{"formula": "monoclinic Sc2GaIn3N6", "sg": "Cm", "xc": "DFT (PBEsol)", "formation enthalpy [eV atom⁻¹]": -0.60}
{"formula": "trigonal Zr10SiAsSb6", "sg": "P-31m", "xc": "DFT (PBE)", "mean density of states in a window of roughly ±0.4 eV centred on EF [states/eV per atom]": 0.485}
{"formula": "trigonal B2AsSb", "sg": "P3m1", "case": "(0001) plane strained biaxially by -2.4%", "xc": "r2SCAN+rVV10", "strain-induced change in total energy [meV/atom]": 19.79, "direction-averaged in-plane stress σip (positive for tension) [GPa]": -8.694}
{"formula": "tetragonal GeSiS4", "sg": "I-4", "case": "+1.2% [110] uniaxial strain", "xc": "WC", "remark": "doubtful", "harmonic mean of the directional hole effective masses [m_0]": 1.150}
{"formula": "Mo2SSe2Te", "sg": "P3m1", "case": "+1.5% biaxial strain in the (0001) plane, other dimensions held", "xc": "PBE+D3(BJ)", "average nearest-neighbor distance [Å]": 2.532, "minimum distance from Te to its nearest neighbors [Å]": 2.715, "distance from tellurium to the furthest atom in its first coordination sphere [Å]": 2.715}
{"formula": "Sn2SSe", "sg": "Amm2", "xc": "HSE03", "calculated energy band gap [eV]": 0.49}
{"formula": "trigonal ZrSiC2", "sg": "P3m1", "xc": "r2SCAN meta-GGA", "remark": "doubtful: the gap is so narrow that the bands may be inverted", "harmonic mean of the directional hole effective masses [m_0]": 0.305}
{"formula": "monoclinic Ta2Nb3N5", "sg": "C2/m", "case": "at 4 gigapascals", "xc": "AM05", "volume per atom [Å3/atom]": 10.4}
{"formula": "orthorhombic YInAlN3", "sg": "Imm2", "case": "at 16 gigapascals", "xc": "r2SCAN meta-GGA", "volume per atom [Å3/atom]": 11.1}
{"formula": "tetragonal Ba4PbZr5O15", "sg": "P4/mmm", "xc": "MACE-MPA-0 (machine-learned potential)", "single-crystal elastic constant C44 [GPa]": 70.49, "polycrystalline Poisson's ratio ν (Hill average)": 0.272, "vL (polycrystal) [km/s]": 6.442, "vt (polycrystal) [km/s]": 3.603, "Debye temperature ΘD from the average sound velocity [K]": 480.8}
{"formula": "monoclinic LuAlTa2O8", "sg": "P2", "case": "lattice parameters set to LuScTa2O8 values", "xc": "r2SCAN0", "calculated energy band gap [eV]": 6.19}
{"formula": "monoclinic chromium(II) iodide (CrI2)", "sg": "P21", "case": "-1% [100] uniaxial strain", "experiment": "unstrained CrI2 (Cmc21): volume = 33.43 Å³/atom (diffraction)", "xc": "SevenNet-l3i5+D3(BJ) (machine-learned potential)", "volume per atom [Å3/atom]": 31.2}
{"formula": "MgS", "sg": "P63mc", "experiment": "MgS (Fm-3m): volume = 17.61 Å³/atom (diffraction)", "xc": "AM05", "volume per atom [Å3/atom]": 23.3}
{"formula": "rhombohedral B5P3As2", "sg": "R3m", "case": "(0001) plane strained biaxially by +3%", "xc": "GFN1-xTB (tight binding)", "calculated energy band gap [eV]": 1.62}
{"formula": "tetragonal Ti3VO8", "sg": "P-4m2", "case": "at 2.5 gigapascals", "xc": "LAK", "calculated energy band gap [eV]": 0.00}
{"formula": "hexagonal TaWO4", "sg": "P-6m2", "case": "(0001) in-plane biaxial strain of +1.5%, no out-of-plane cell relaxation", "xc": "optB86b-vdW", "mean density of states in a window of roughly ±0.2 eV centred on EF [states/eV per atom]": 0.493}